antiperovskite Cr3SnN: calculated and measured properties

### Lattice constant a
| source | value | notes |
|---|---|---|
| PBEsol | 3.88 Å | calculated |
| experiment | 3.974 Å | - |